monoclinic Ag2Ba3Te4 (Cm) | r2SCAN+rVV10 | E_f: -1.4 eV per atom
cubic PbSc3C (Pm-3m) | r2SCAN meta-GGA | volume: 19 Å³/atom
monoclinic BaS2 (barium disulfide) (C2/c) | G₀W₀@r2SCAN (with r2SCAN's spin-orbit coupling added) | theoretical E_g^dir (G0W0+SOC): 3.54 eV | theoretical energy of the minimum direct gap above E_g in G₀W₀ with SO coupling: 0.02 eV
orthorhombic ScTeBr (Pmmn) | vdW-DF3-opt2 | magnetization M: 0.0 μB per atom
monoclinic Mo4O11Br2 (C2) | derived from perturbation theory for the dielectric response (r2SCAN) | largest principal refractive index: 2.57 | maximum principal-axis Born charge Z* for Mo: 9.95 e
tetragonal Co2KAs2 (I4/mmm) | r2SCAN meta-GGA | Drude plasma frequency calculated with r2SCAN: 3.16 eV | 300 K resistivity of 8-nm-wide square nanowires calculated with the r²SCAN functional: 30.8 μΩ·cm | electrical resistivity due to phonon scattering at 77 K, calculated with Ziman's formula and the r2SCAN functional: 3.51 μΩ·cm | phonon-limited temperature coefficient of resistivity α (r2SCAN, 300 K): 0.37 % per K | electron transport lifetime τ_tr at 300 K (Drude model, r2SCAN): 21.2 fs | maximum-to-minimum directional resistivity ratio from the r²SCAN functional: 7.12
LaCd2 (P6/mmm) | DFT (PBEsol) | volume: 25 Å³/atom
VMnCo3Al (P3m1), transition: Curie | PBE linear response, mean field | Curie temperature T_C in the mean-field approximation (linear-response method): 1128 K
Bi3S4 (P21/m) | r2SCAN meta-GGA | volume: 28 Å³/atom
LaCuSb2 (Cmcm) | r2SCAN+rVV10 | crystallographic density D_x: 7.49 g/cc | signed distance to the hull of all other phases (positive above): 104 meV atom⁻¹ | crystal binding energy relative to isolated atoms: 4.23 eV per atom | density of states at the Fermi level: 0.28 per eV per atom
trigonal Pt3P2S8 (P-3m1) | r2SCAN meta-GGA | electronic dielectric constant: 5.96
rhombohedral GaLuF6 (R-3) | r2SCAN, of the electrons alone, at long wavelengths | refractive index (RI): 1.452 | n_max − n_min: 0.008
rhombohedral Bi3SbTe2Se4 (R3m) | r2SCAN+rVV10 (remark: without LO-TO splitting) | highest phonon wavenumber at q = 0 (without LO–TO splitting): 182 cm-1
orthorhombic MoNbHg2Se4 (Pmm2) | optB88-vdW | theoretical E_g: 0.0 eV
monoclinic BeN3Cl (C2/m) | r2SCAN+rVV10 | E_f: -0.4 eV per atom
B1 thorium monoantimonide | r2SCAN meta-GGA | volume: 32 Å³/atom; vs lab value: volume 31.52 Å³/atom (diffraction)